First-principles data

Cs8Sm7ScGe8Se32 [P1]; HSEsol (remark: 4f levels left out); calculated band gap E$_g$: 2.52 eV
WGd$_2$O$_6$ [P2$_1$2$_1$2$_1$, No. 19], H$_{\mathrm{i}}$; r2SCAN meta-GGA; H binding energy (one added atom): -0.85 eV; effective volume of one added hydrogen atom: 2.5 Å^3; change in total magnetic moment of the cell on adding one H atom: 1 μB
Co$_3$Mn$_5$ [Im-3m, No. 229]; r2SCAN meta-GGA; mean formation energy of a set of vacancies: 2.01 eV
Ti$_2$SrBaO$_6$ [I4mm, No. 107], V$_{\mathrm{Sr}}$; the study of a defect in HSE06 (with r²SCAN's lattice and size correction); donor level below the CBM (HSE06): 2.80 eV; defect acceptor ionization energy E$_A$ − E$_V$ calculated with HSE06: 0.59 eV; HSE06 ionization energy of the deepest defect level, measured from the nearer band edge: 0.59 eV
Sc4Se3S2 [C2/m]; r2SCAN meta-GGA; D$_{calc}$: 4.12 g/cm³; energy above the convex hull of competing phases: 37 meV per atom; cohesive energy: 5.31 eV per atom; total DOS at the Fermi energy: 0.42 per eV per atom
(0001) Ti$_2$Hf$_3$Ge$_3$ surface [P6$_3$/mcm, No. 193]; r2SCAN meta-GGA; surface energy γ: 2.02 J/m^2
SrV4O9 [P4/n]; HSE06 hybrid DFT; largest site-resolved magnetic moment: 0.68 μB; magnetization: 0.00 T; ferromagnetic stabilization energy relative to the lowest competing magnetic order: -7 meV per magnetic atom
(10-11) AlBeLa$_3$S$_7$ surface [P6$_3$, No. 173]; r2SCAN meta-GGA (remark: may be polar); surface energy γ: 0.66 J/m^2
vacancy-ordered double perovskite HfCs$_2$I$_6$; r²SCAN+rVV10; volume: 43.1 Å^3/atom; vs lab value: volume = 43.46 Å³/atom (diffraction)
(1-11) BiNiO$_5$As surface [P-1, No. 2]; r²SCAN+U; surface energy γ: 0.67 J/m^2
Ru$_6$Ta$_7$B$_8$ [P6/m, No. 175]; r²SCAN+rVV10; volume: 11.5 Å^3/atom
(11-20) Al$_2$Ir$_3$Ti$_3$ surface [R3m, No. 160]; r2SCAN meta-GGA; surface energy γ: 2.22 J/m^2
V12Al3C8 [P63/mcm], dilute B solute; r2SCAN meta-GGA; solution energy of B on the C site: -0.69 eV; heat of solution of boron on the carbon sublattice at the solubility limit: 0.93 eV; relaxation volume of B on the C site: 1.4 Å^3
Ti5S2 [C2/c]; r2SCAN meta-GGA; particle elongation (Gibbs–Wulff construction): 1.08; flatness of the minimum-surface-energy crystal shape: 1.03; percentage of total facet area from the dominant form in the equilibrium morphology: 21.4 %; Wulff-averaged surface energy: 1.65 J/m^2; 5 nm particle formation energy: -0.770 eV per atom; sphericity Ψ of the equilibrium particle shape: 0.96
Co$_2$FeMn [P4/mmm, No. 123]; r2SCAN meta-GGA; mean formation energy of a set of vacancies: 2.31 eV
Co$_{21}$Sc$_2$B$_6$ [Fm-3m, No. 225]; r2SCAN meta-GGA; largest site-resolved magnetic moment: 2.13 μB; magnetization: 1.16 T; magnitude of the spin polarization at the Fermi level: 57 %; ferromagnetic stabilization energy relative to the lowest competing magnetic order: 25 meV per magnetic atom